DFT results

compound & space group & system & functional & result & measured \\
\hline
rhombohedral caesium hexafluoroarsenate & #148 & gap: HSE06, wavelength: 150, thickness: 500 & r2SCAN with independent particles and HSE06's gap & ion-clamped dielectric constant within the independent-particle approximation (IPA) 2.03 & - \\
K4HgAs2 & R-3m & - & an independent-particle absorption spectrum (r2SCAN, shifted to HSE06's gap) & ion-clamped dielectric constant within the independent-particle approximation (IPA) 5.50; spread in the absorption edge across light polarizations 0.18 eV; calculated absorption onset offset E_onset − Eg 0.68 eV & - \\
BaSbS3 & P21/c & - & r2SCAN with independent particles and HSE06's gap & ion-clamped dielectric constant within the independent-particle approximation (IPA) 5.28; Abbe number Vd 8.1; spread in the absorption edge across light polarizations 0.18 eV; photovoltaic efficiency limit for an absorber thickness of 500 nm 6.0 %; absorption coefficient at 589 nm 0.00 per μm & - \\
MgSn2WO6 & R3 & - & r2SCAN with independent particles and HSE06's gap & ion-clamped dielectric constant within the independent-particle approximation (IPA) 4.83; spread in the absorption edge across light polarizations 0.23 eV; photovoltaic efficiency limit for an absorber thickness of 500 nm 5.3 %; absorption coefficient at 589 nm 0.00 per μm & - \\
orthorhombic KMoSbO6 & #46 & - & r2SCAN with independent particles and HSE06's gap & ion-clamped dielectric constant within the independent-particle approximation (IPA) 3.79; Abbe number Vd 19.3; spread in the absorption edge across light polarizations 0.12 eV; absorption coefficient at 589 nm 0.00 per μm & - \\
orthorhombic calcium zinc beryllium nitride CaZnBeN2 & #69 & - & an independent-particle absorption spectrum (r2SCAN, shifted to HSE06's gap) & ion-clamped dielectric constant within the independent-particle approximation (IPA) 5.13; Abbe number Vd 16.0; spread in the absorption edge across light polarizations 0.63 eV; calculated absorption onset offset E_onset − Eg 0.33 eV & - \\
monoclinic antimony telluride iodide & #12 & - & r2SCAN+rVV10 with independent particles and G0W0's gap & ion-clamped dielectric constant within the independent-particle approximation (IPA) 11.23; spread in the absorption edge across light polarizations 0.20 eV; photovoltaic efficiency limit for an absorber thickness of 500 nm 18.2 % & - \\
tetragonal Rb-Ga compound RbGa3 & #119 & - & r2SCAN with independent particles and r2SCAN's gap & ion-clamped dielectric constant within the independent-particle approximation (IPA) 26.78; spread in the absorption edge across light polarizations 0.09 eV & - \\
3R-copper aluminum dioxide & - & - & r2SCAN with independent particles and HSE06's gap & ion-clamped dielectric constant within the independent-particle approximation (IPA) 4.59; Abbe number Vd 14.7; spread in the absorption edge across light polarizations 0.06 eV; absorption coefficient at 589 nm 0.00 per μm & electronic permittivity 3.6 (single crystal, along c, refractive index from interference fringes) \\
rhombohedral lithium cadmium phosphide Li4CdP2 & #160 & - & r2SCAN+rVV10 with independent particles and r2SCAN+rVV10's gap & ion-clamped dielectric constant within the independent-particle approximation (IPA) 8.27; spread in the absorption edge across light polarizations 0.09 eV & - \\
orthorhombic Ba3GeS5 & #62 & - & r2SCAN+rVV10 with independent particles and HSE06's gap & ion-clamped dielectric constant within the independent-particle approximation (IPA) 4.99; Abbe number Vd 17.3; spread in the absorption edge across light polarizations 0.39 eV; photovoltaic efficiency limit for an absorber thickness of 500 nm 1.9 %; absorption coefficient at 589 nm 0.00 per μm & - \\
orthorhombic GaAl2AsSe3 & #25 & - & r2SCAN+rVV10 with independent particles and HSE06's gap & ion-clamped dielectric constant within the independent-particle approximation (IPA) 6.59; spread in the absorption edge across light polarizations 0.63 eV; photovoltaic efficiency limit for an absorber thickness of 500 nm 9.7 %; absorption coefficient at 589 nm 0.00 per μm & - \\